Calculations on NaTaN2 (space group R-3m) with r²SCAN yield an energy of formation of -1.12 eV per atom.
Calculations on cubic WAl12 (space group No. 204) with r²SCAN yield a root-mean-square Fermi velocity of 5.56 10⁵ m/s.
Calculations on chalcopyrite LiGaSe2 with HSE yield a calculated band gap of 3.18 eV. In experiments on it, the band gap is 3.4 eV (powder, optical band gap).
With r²SCAN, we obtain for trigonal Cs2HfCl6 (space group No. 164) a density of 3.81 g/cm³, an energy above competing phases of -66 meV/atom and a cohesive energy of 4.06 eV/atom. In experiments on Cs2HfCl6 (Fm-3m), the density is 3.9 g/cm³ (single crystal).
Calculations on tetragonal BaGa3Sn (space group No. 107) with r²SCAN yield a density of 6.20 g/cm³, an energy above competing phases of 18 meV/atom, a cohesive energy of 3.23 eV/atom and a states at Fermi level of 0.23 per eV per atom.
With r²SCAN, we obtain for tetragonal AgAlTe2 (space group No. 115) a net moment of 0.00 μB per atom.
Calculations on monoclinic CsTeO2F (space group No. 8) with r²SCAN yield an energy of formation of -1.75 eV per atom.
With GGA-PBEsol, we obtain for tetragonal Ba2Y5Mg6 (space group No. 139) a lowest optical vibration at Γ of 26 cm⁻¹, a highest vibration at Γ, without the longitudinal shift of 224 cm⁻¹ and a frequency of Ba in step with its own copies of 53 cm⁻¹.
Calculations on CuCrO2 (space group P63/mmc) with r2SCAN+U yield a holes' least distance to the next band, among the states near their edge of 0.00 eV, a hole mass in the lightest direction of 2.69 mₑ, a hole mass in the heaviest direction of 15.16 mₑ, a holes' distance to the next band at their edge of 0.00 eV, a distance from the electrons' edge to the other spin's of 0.00 eV and a distance from the holes' edge to the other spin's of 0.00 eV.
Calculations on tetragonal Tl2HgSnTe4 (space group No. 121) with r2SCAN+rVV10 yield a static permittivity of 31.7.
Calculations on rock-salt CuCl with B3LYP yield a calculated band gap of 2.36 eV. Experimentally, CuCl (F-43m) has a band gap of 3.4 eV (0 K).
Calculations on hexagonal YRh3Si2 (space group No. 191) with r2SCAN+rVV10 yield an energy of formation of -1.08 eV per atom.